Computed values

Within GGA-PBE, Tl3AsSe2S in Cm (+1.6% uniaxial strain along [001]) is found to have a V/N of 31.3 Å³ per atom.

Ga<sub>4</sub>Mn in Im-3m, cubic was studied in PBE+rVV10L, where its total magnetic moment per atom equals 0.00 μ_B/atom.

paraelectric LiNbO3 in R-3c was studied in PW91, where its V/N equals 10.9 Å³ per atom. Experimentally, it has a volume of 10.29 Å³/atom (diffraction).

Within GGA-PBE, InNbS4 in P-6m2 (remark: doubtful: it includes the strain energy of another functional's geometry) is found to have an E<sub>f</sub> of -0.48 eV atom⁻¹.